Simulation summary

| Compound | Symmetry | Method | Calculated energy gap [eV] | measured |
|---|---|---|---|---|
| Cu2CdGeTe3Se | Cm | HSE06+D3 | 0.8 | - |
| sodium nitrate | #212 | r²SCAN+rVV10 | 4.4 | - |
| Mo2Nb3O14Rb | #44 | HSE06 | 2.6 | - |
| BiGaHf2O16Ti4 | #2 | G0W0 with spin-orbit coupling | 3.7 | - |
| BrC6Sc5Ta2 | #166 | r2SCAN | 0.0 | - |
| Ba2HgTe2 | P4/nmm | r2SCAN | 1.2 | - |
| cubic perovskite rubidium tantalate | - | HSE06 | 3.5 | - |
| ZnAl2O4 spinel | Fd-3m | HSE06 | 6.0 | - |
| Ba2ZrSnO6 | P4/mmm | HSE06 | 3.4 | BaZr0.5Sn0.5O3 (alloy, Pm-3m): band gap = 4.2 eV (UV-vis diffuse reflectance at room temperature) |
| F2IrN3 | #43 | HSE06 | 2.7 | - |
| CF2Ti2 | #166 | r²SCAN+rVV10 | 0.0 | - |
| Gd4Cr4SiO20 | I41/amd | HSE06 | 3.2 | - |
| TiW7Si13N28 | R3 | HSE06 | 2.4 | - |
| GaInS2 | #160 | r²SCAN+rVV10 | 1.4 | - |
| monoclinic indium vanadate | #12 | r²SCAN+rVV10 | 3.3 | - |
| ZrNb2Cl6 | P-1 | G0W0 with spin-orbit coupling | 1.9 | - |